DFT-LDA predicts that LiPbAlBi2 (Pmmm) (+3.6% biaxial strain in the (001) plane) (remark: doubtful: the k-mesh, or the interpolation on it, may be too coarse) has an electronic DOS in a window of about ±0.2 eV centered on the Fermi energy of 0.577 states/eV per atom. MACE-MPA-0 (machine-learned potential) predicts that FeSi-type RuSi (P213) has a polycrystalline longitudinal elastic wave velocity vl of 6.546 km/s, a vt (polycrystal) of 3.766 km/s and a ΘD (elastic) of 527.5 K. MACE-MPA-0+D3(BJ) (machine-learned potential) predicts that NaBH8O7 (P-1) (-1% biaxial strain in the (001) plane) has a volume of 9 Å^3/atom. When unstrained NaBH8O7 (P-1) is measured, the volume is 8.69 Å³/atom (diffraction). DFT (PBEsol) gives InSbTe3 (Cm) (at 0.5 GPa) a unit cell dimension a of 13.46 angstrom, a cell parameter along the b axis of 4.270 angstrom, a lattice constant c of 6.536 angstrom, a volumetric mass density of 5.828 g/cm3 and a mean nearest-neighbour (NN) spacing of 2.801 angstrom. PET-OMat-S (machine-learned potential) gives Rb2CdHfTe4 (P-6m2) an elastic stiffness c44 of 6.12 GPa and a Voigt-Reuss-Hill Poisson ratio ν_VRH of 0.382. r2SCAN+rVV10 predicts that Al2B2N3As (P-6m2) has a formation energy from the elements of 1.2 eV/atom. HSE06@PBE gives Y5AlN6 (P-6m2) a theoretical band gap Eg of 2.1 eV. DFT (PBEsol) predicts that Cs2Pb2Br3I3 (Pmmm) has a formation energy from the elements of -1.3 eV/atom. MACE-MPA-0 (machine-learned potential) gives ScGaGeO (R-3m) (remark: doubtful: it relaxed to a cell whose proportions differ from the given one's by over 8%) a Hill-averaged shear modulus GH of 27.70 GPa, a VRH-averaged elastic modulus E of 75.71 GPa, an elastic stiffness c11 of 132.6 GPa, an elastic stiffness c12 of 79.09 GPa, an elastic stiffness c13 of 84.67 GPa and an elastic stiffness c33 of 99.17 GPa. DFT (PBE) gives Al2Pt (P4/mmm) a volume of 18 Å^3/atom. As measured, Al2Pt (Fm-3m) has a volume of 17.20 Å³/atom (diffraction). SevenNet-0+D3(BJ) (machine-learned potential) predicts that InAlO3 (I4/mcm) has a volume of 10 Å^3/atom. PET-OMAD-S (machine-learned potential) gives ZrSi2 (Fddd) (+3% biaxial strain in the (001) plane, other dimensions held) a ΔE vs. the undeformed cell of 22.43 meV per atom and an average in-plane stress (tensile positive) of 6.925 GPa.